DFT results

Rb<sub>4</sub>HCl<sub>3</sub> (Cmmm), at p = 2 GPa by DFT-PBEsol -> low-frequency dielectric constant 5.4
K3ZnF6 (P-1) by hybrid DFT (HSE06) -> mean atomic volume 16.8 Å3/atom
InTlCuAgS<sub>4</sub> (I-4) by DFT (LDA) -> theoretical energy band gap 0.00 eV
SnZrTiHf (P4mm), using the HfTiNbSn cell parameters by DFT-PBEsol -> ab-plane ρ × λ 8.609 10⁻¹⁶ Ω m², ρλ along the c-axis 21.18 10⁻¹⁶ Ω m²
perovskite InBiO<sub>3</sub> (Pna2<sub>1</sub>), (010)-plane biaxial strain: +1.5%, cell clamped out of plane by HSE06+BSE -> RI at 589 nm (incl. excitons) 2.537
LiRhIn2 (Fm-3m) by DFT (r2SCAN) (remark: doubtful: two programs disagree under PBEsol) -> resistivity ρ at 300 K 8.7 uOhm cm
BiAgBa (P6<sub>3</sub>/mmc) by hybrid DFT (HSE06) -> mean atomic volume 33.6 Å3/atom [expt.: volume = 32.17 Å³/atom (293 K, diffraction)]
RuCuAg<sub>2</sub> (I-4m2) by DFT-PBEsol -> magnetization M 0.29 μB/atom